Task: estimate the PET-OMat-S+D3(BJ) (machine-learned potential) result for the (100) facet of tetragonal KAg2PSe4 in I-42m (slab thickness = 13.7 Å).
Answer: surface energy σ 0.32 J m⁻²

Q: What does DFT (LDA) give for the (010) facet of monoclinic Pd3Au4Cu in C2/m (slab thickness = 6.0 Å) (remark: doubtful: it includes the strain energy of another functional's geometry)?
A: The surface energy σ is 2.00 J m⁻².

Q: What does HSE12 give for In2SnMoO8 in Cmmm?
A: The calculated lowest direct bandgap is 3.060 eV.

Task: estimate the DFT-PBEsol result for trigonal NaAgCdSe2 in P3m1.
Answer: lattice parameter a 4.327 Å, c lattice constant 7.216 Å, crystallographic density Dx 5.695 g/cm3, nearest-neighbor distance averaged over all atoms 2.722 Å and minimum interatomic distance 2.634 Å

Q: What does DFT-HSE06 give for the Mg_In defect (site 1 of 3) in monoclinic In3Ga3B2As8 in Pm (1/6 substitution) (remark: doubtful: it includes the strain energy of another functional's geometry)?
A: The substitution energy E_sub is -0.04 eV.

Task: estimate the MACE-MPA-0 (machine-learned potential) result for tetragonal Sn in P43212.
Answer: volume per atom 31.8 Å^3/atom
When Sn (I41/amd) is measured, the volume is 27.05 Å³/atom (diffraction).

Task: estimate the DFT-HSE06 result for orthorhombic BiVO4.
Answer: volume per atom 13.4 Å^3/atom
In the lab, it shows a volume of 13.44 Å³/atom (diffraction).

Task: estimate the r²SCAN+D3(BJ)-ATM result for the Zn_Pd defect in tetragonal ScPd2Cu in P4/mmm (1/16 substitution).
Answer: average DOS within approximately ±0.4 eV of the Fermi level 0.454 states/eV per atom

Task: estimate the DFT-r2SCAN result for orthorhombic Sr8BiSb3O2 in Amm2.
Answer: hole effective mass mh* harmonically averaged over directions 0.304 m₀

Task: estimate the DFT-HSE06 result for the Sn_Si defect in trigonal Ti8Si2C3N3 in P-3m1 (16.7% Sn-doped).
Answer: average DOS within approximately ±0.4 eV of the Fermi level 0.251 states/eV per atom

Task: estimate the r²SCAN+SOC result for the neutral Cu_Au defect in cubic AuCu7 in Fm-3m (Cu-rich environment, 32 atoms per supercell).
Answer: formation energy E_f 0.06 eV

Q: What does DFT-HSE06 give for MgCd3S4 in P-43m?
A: The Debye characteristic temperature from elastic data is 248.7 K.

Task: estimate the HISS result for tetragonal PtZn3 in I4/mmm.
Answer: average DOS within approximately ±0.4 eV of the Fermi level 0.172 states/eV per atom

Q: What does optPBE-vdW give for the (11-20) facet of rhombohedral InGa2B2Sb5 in R3m (slab thickness = 4.1 Å)?
A: The EA is 4.09 eV.

Task: estimate the SevenNet-0 (machine-learned potential) result for Mg3InO in Pm-3m.
Answer: enthalpy of formation -0.88 eV per atom

Task: estimate the DFT-HSE06 result for the (110) surface of Rb3CrH6 in Fm-3m (12.3 Å film).
Answer: EA 1.35 eV

Q: What does DFT-HSE06 give for Be substituting for Al (next to 3 C) in Al8C3N4 in R-3m (1 in 24)?
A: The substitution energy E_sub is 1.38 eV.

Task: estimate the DFT-HSE06 result for the (10-10) surface of kotulskite (PdTe) in P63/mmc (14.4 Å film) (remark: doubtful: it includes the strain energy of another functional's geometry).
Answer: surface energy σ 0.40 J m⁻²

Q: What does DFT-PBEsol give for monoclinic Ca6Pd5 in C2/m?
A: The average DOS within approximately ±0.4 eV of the Fermi level is 0.386 states/eV per atom.

Q: What does DFT-HSE06 give for rhombohedral Sc4SbAs3O12 in R3m?
A: The calculated band gap Eg is 5.37 eV.

Q: What does DFT-HSE06 give for the Sn_Al defect (site 1 of 3) in tetragonal Y2IrPt3Al4 in P-4m2 (1/16 substitution)?
A: The substitution energy E_sub is 0.78 eV.

Q: What does DFT-r2SCAN give for the (0001) facet of rhombohedral HfTa2Nb2 in R-3m (slab thickness = 9.5 Å)?
A: The WF is 3.99 eV.

Task: estimate the DFT-PBEsol result for the (10-11) facet of hexagonal ThCd2 in P6/mmm (slab thickness = 8.0 Å).
Answer: WF 3.67 eV

Task: estimate the MACE-MPA-0 (machine-learned potential) result for rhombohedral Pd6Ga6Al2Cd in R-3.
Answer: enthalpy of formation -0.55 eV per atom